Calculated properties

r²SCAN gives NaPbBi7Si6O24 [P3] a volume of 14.4 Å³/atom. HSE gives NpB6O12 [R-3] a calculated least direct gap of 3.65 eV and a calculated band gap with spin-orbit coupling of 3.36 eV. r²SCAN gives the (100) surface plane of radium niobium oxide RaNbO₃ [Pm3̄m, cubic] a surface energy of 1.19 J/m2. r²SCAN predicts that the zinc gold aluminum selenide Zn₂AuAlSe₄ [I4̄2m, tetragonal] has a calculated least direct gap of 1.17 eV. r²SCAN gives BaSr8CaBe4Ti2N12 [P4/nmm] a density of 4.22 g/cm³ and a cohesive energy of 4.74 eV/atom. r²SCAN gives LaMnHfTiO6 [P2/c] a shear modulus of 67 GPa and a Young's modulus of 178 GPa. r2SCAN+U gives NiCoSiO₄ [Imma, orthorhombic] an energy of formation of -2.05 eV/atom. GGA-PBEsol gives Rb₃YTeO₆ [R3̄c, rhombohedral] a net moment of 0.00 μB/atom. r²SCAN predicts that the (010) RbScAl₄CTeSe₅ surface [Cm, monoclinic] has a surface energy of 0.57 J/m2. RPBE gives the yttrium germanide YGe₃ [Cmcm, orthorhombic] an adsorption energy of H by RPBE of -0.08 eV. r²SCAN predicts that the barium cerium thorium oxide Ba₂CeThO₆ [P2₁/c, monoclinic] has a density of 6.96 g/cm³, an energy above competing phases of 8 meV/atom and a cohesive energy of 6.63 eV/atom. r²SCAN gives the (101̄) surface plane of magnesium zinc platinum oxide Mg₃Zn₅Pt₄O₁₆ [P2/m, monoclinic] a surface energy of 1.31 J/m2. r²SCAN predicts that AuScW2O8 [C2/c] has a bulk modulus of 92 GPa. r²SCAN gives the (010) Zn₈FeGa₃O₉N₃ surface [P1, triclinic] an adsorption energy of whole H2O in r2SCAN of -1.21 eV. r2SCAN+rVV10 predicts that the lanthanum selenide La₁₁Se [P4/nmm, tetragonal] has an energy of formation of -0.33 eV/atom. r2SCAN+rVV10 predicts that the barium bismuth vanadium oxide BaBi₂V₄O₁₆ [P3̄, trigonal] has an energy of formation of -2.09 eV/atom. In experiments on Bi0.5Sb1.5Te3 (alloy, R-3m), the shear modulus is 21.1 GPa (initial sample before powdering, 4 mass% excess Te, ultrasonic) and the Young's modulus is 44 GPa (polycrystal, zone melted, normal to growth direction, PEM). r2SCAN+D4 predicts that BiSb₃Te₆ [R3̄m, rhombohedral] has a shear modulus of 18 GPa and a Young's modulus of 45 GPa. HSE gives the yttrium bismuth oxide YBi₁₅O₂₄ [Pm, monoclinic] a calculated band gap of 2.56 eV. r²SCAN gives the vanadium iron boride VFeB₆ [P6₃/mmc, hexagonal] a shear modulus of 162 GPa and a Young's modulus of 384 GPa. r2SCAN+rVV10 gives the (001) surface plane of yttrium indium sulfide YInS₂ [C2/m, monoclinic] a surface energy of 0.27 J/m2. r²SCAN gives the palladium selenide Pd₁₆Se₃ [C222, orthorhombic] an energy of formation of -0.09 eV/atom. HSE predicts that KLa(O₂)₂ [C2/m, monoclinic] has a calculated band gap of 4.87 eV. Measurements on InSe (R3m) find a band gap of 1.22 eV (modulated reflectance at room temperature). HSE predicts that indium(II) selenide (InSe) [C2/m, monoclinic] has a calculated band gap of 1.78 eV. r²SCAN gives the (010) surface plane of titanium nickel boride TiNiB₃ [Cmcm, orthorhombic] a surface energy of 2.12 J/m2. In the lab, ThS2 (Pnma) shows a bulk modulus of 195 GPa. r2SCAN+D4 gives thorium disulphide (ThS₂) [P3̄m1, trigonal] a bulk modulus of 27 GPa. r²SCAN gives Y6NiCuGe4 [P2/c] a volume of 22.4 Å³/atom. HSE predicts that ZnAl2GeAs4 [I-42m] has a net moment of 0.00 μB/atom. r²SCAN gives the hafnium titanium nitride Hf₆Ti₂N₉ [Immm, orthorhombic] a bulk modulus of 253 GPa. r²SCAN predicts that Y12Hf11WN24 [P-3m1] has a volume of 12.8 Å³/atom. r²SCAN gives Co3NiAlSi3 [P1] a bulk modulus of 223 GPa. r²SCAN gives the yttrium scandium sulfide YScS₃ [Cmcm, orthorhombic] a volume of 20.7 Å³/atom. r2SCAN+rVV10 gives the (015) Ge₂AsTe₃ surface [Immm, orthorhombic] (remark: perhaps lowered by a distortion) a surface energy of 0.25 J/m2.